First-principles data

CaHgO$_2$ in R$\bar{3}$m, uniaxially strained by +3% along [11$\bar{2}$0] / HSE06 / calculated bandgap energy: 3.85 eV
sanmartinite (zinc tungstate) / PBEsol / calculated bandgap energy: 2.85 eV
Pd4Se in P-421c / AM05 / calculated bandgap energy: 0.00 eV; vs measured: band gap 0 eV (a metal, no gap)
Rb3SbF6 in R3 / DD-r²SCANH / calculated bandgap energy: 8.49 eV
Cd$_5$PbS$_4$Se$_2$ in P3m1 / HSE06 / calculated bandgap energy: 1.84 eV
V$_4$Ni in C2/m / LDA / calculated bandgap energy: 0.00 eV
Ti$_2$V$_2$CN$_3$ in Pm / HSE06 / calculated bandgap energy: 0.00 eV
Ge3Sb4 in Fd-3m / HSE06 / calculated bandgap energy: 0.00 eV
cubic antiperovskite Ca$_3$NBi, pressurized to 0.5 GPa / PBEsol / calculated bandgap energy: 0.30 eV
GeSi$_3$C$_6$ in Cm / HSEsol / calculated bandgap energy: 0.00 eV
bixbyite indium oxide in Ia$\bar{3}$ / HSE06 / calculated bandgap energy: 2.61 eV; vs measured: band gap 2.9 eV (bixbyite)
YCuHfS$_4$ in Imma, lattice parameters set to ScCuHfS$_4$ values / HSE06 / calculated bandgap energy: 0.75 eV
magnesium titanate in Cmc2$_1$ / HSE12 / calculated bandgap energy: 4.63 eV; vs measured: MgTiO3 (R-3): band gap 3.7 eV (298 K)
hexagonal perovskite Ba$_5$Ta$_4$O$_{15}$ / r²SCAN50 / calculated bandgap energy: 7.93 eV; vs measured: optical gap 4.06 eV (undoped)
ZnAl$_4$Sb$_4$S in R3m, strained +1.12% in shear between [0001] and [1$\bar{1}$00] / HSE06 / calculated bandgap energy: 1.09 eV
AgCuIn2SeSTe2 in P1 / HSE06 / calculated bandgap energy: 0.91 eV
In$_2$Ga$_3$AlP$_6$ in P$\bar{4}$m2 / HSE06 / calculated bandgap energy: 2.06 eV
Zn$_2$Cd$_2$SSe$_2$Te in Amm2 / HSE06 / calculated bandgap energy: 1.33 eV
hexagonal cadmium telluride / r2SCAN / calculated bandgap energy: 1.20 eV; vs measured: CdTe (P63mc): band gap 1.47 eV (film, UV-Vis absorption)
CdSbO$_2$F in P2$_1$/m, +1% equibiaxial strain in (100), other strain components zero / LDA / calculated bandgap energy: 2.03 eV
CaGeF$_6$ in R$\bar{3}$m / LDA / calculated bandgap energy: 5.44 eV
Ge2SiC in P-4m2, +1.5% uniaxial strain along [110] / r2SCAN / calculated bandgap energy: 0.00 eV
Rh$_5$Pt in P4/mmm / LDA / calculated bandgap energy: 0.00 eV
SrCaNb$_2$B$_8$ in Immm / r²SCAN+SOC / calculated bandgap energy: 0.00 eV
TaNbSi$_3$C$_5$ in P3m1, pressurized to 4.5 GPa / HISS+SOC / calculated bandgap energy: 0.00 eV
AgScSO$_5$ in C2/c / r²SCAN-L / calculated bandgap energy: 2.88 eV
Mg$_2$In$_2$O$_5$ in R3m / sX-LDA / calculated bandgap energy: 2.63 eV
In$_4$NAs$_3$ in Pmm2 / HSEsol / calculated bandgap energy: 0.00 eV
LiAgF2 in R-3m / BEEF-vdW / calculated bandgap energy: 2.00 eV
Si7Ge9 in P3m1, +2.4% uniaxial strain along [0001] / GW (G0W0 from r²SCAN) / calculated bandgap energy: 0.62 eV
Ti$_3$Cu$_4$Si$_2$ in P$\bar{6}$2m, lattice parameters set to Ti$_3$Cu$_4$Ge$_2$ values / r2SCAN / calculated bandgap energy: 0.00 eV
Ge4SSeTe2 in R3m, No. 160 / TASK / calculated bandgap energy: 0.61 eV